Computed values

hexagonal Li2Fe3Ni9Si4P3 in P-6 by r2SCAN meta-GGA → mean atomic volume 11.9 Å3/atom
tetragonal YAuSb2 in P4/nmm by r2SCAN meta-GGA → ΔHf -0.71 eV/atom
trigonal Al4Mo3O3N6 in P321 by r2SCAN meta-GGA → G 182 GPa, modulus of elasticity in tension 446 GPa
SrTa2O6 in Pnma by r2SCAN+rVV10 → ρ 7.72 g cm⁻³, energy relative to competing phases -32 meV atom⁻¹, crystal binding energy relative to isolated atoms 7.31 eV/atom
MgFeF6 in P-1 by r2SCAN+U → ρ 3.36 g cm⁻³, energy relative to competing phases 23 meV atom⁻¹
tetragonal V2Mo3Zn8Al7 in I4/mmm by r2SCAN meta-GGA → net magnetization 0.03 Bohr magnetons per atom
Hf5Bi3N in P63/mcm by r2SCAN meta-GGA → ΔHf -0.44 eV/atom
cubic TiCoRhSi in F-43m by r2SCAN+rVV10 → ρ 7.72 g cm⁻³, energy relative to competing phases 41 meV atom⁻¹, crystal binding energy relative to isolated atoms 5.93 eV/atom, DOS at the Fermi level 0.11 per eV per atom
rhombohedral CsMnF4 in R-3 by r2SCAN+U+rVV10 → maximum atomic magnetic moment μ_max 3.22 Bohr magnetons, magnetization 0.44 T, magnetic energy difference ΔE = E_other − EFM (lowest-energy other order) 8.1 meV per magnetic atom; vs expt.: CsMnF4 (P4/n): ordered moment 4 μB (for Mn, 2.2 K, neutron powder diffraction)
monoclinic CdZn2Se3 in Cc, spin-restricted by r2SCAN+rVV10 → mean atomic volume 24.2 Å3/atom
orthorhombic LuO(OH) in Pmn2_1 by r2SCAN+D4 → mean atomic volume 10.8 Å3/atom
CoAsO4 in Cmmm, no spin by r2SCAN+U → mean atomic volume 8.9 Å3/atom
K4V7O16 in Cm by r2SCAN+U → ΔHf -2.39 eV/atom
KInSnS4 in P2/m by GGA-PBE → ρ 3.43 g cm⁻³, crystal binding energy relative to isolated atoms 3.38 eV/atom; vs expt.: KInSnS4 (trigonal): density 3.4399 g/cm³ (X-ray density)
tetragonal NaRhF6 in I-4m2 by HSE06 hybrid DFT → net magnetization 0.00 Bohr magnetons per atom
Ruddlesden-Popper Ba2ZrO4 in I4/mmm by r2SCAN+rVV10 → ΔHf -3.45 eV/atom
CsI4 in P21/c by r2SCAN+rVV10 → mean atomic volume 45.6 Å3/atom
TaVO3(OH) in P21 by r2SCAN+rVV10 → ρ 7.14 g cm⁻³, energy relative to competing phases 73 meV atom⁻¹, crystal binding energy relative to isolated atoms 6.35 eV/atom
trigonal YAgTe2 in P3m1 by HSE06 hybrid DFT → calculated bandgap energy 1.72 eV
cubic VRu2As in Fm-3m by GGA-PBE → mean atomic volume 14.0 Å3/atom
tetragonal Sr3MnTiO7 in I4mm by r2SCAN+U → net magnetization 0.00 Bohr magnetons per atom
tetragonal CuV4Te4 in I4/m by GGA-PBEsol → ΔHf -0.20 eV/atom
tetragonal UFeNiRh4 in P4/mmm by GGA-PBE → maximum atomic magnetic moment μ_max 3.03 Bohr magnetons, magnetization 0.43 T, Fermi-level spin polarization magnitude 42 %, magnetic energy difference ΔE = E_other − EFM (lowest-energy other order) 28 meV per magnetic atom
orthorhombic Ti3B4 in Immm by GGA-PBE → net magnetization 0.00 Bohr magnetons per atom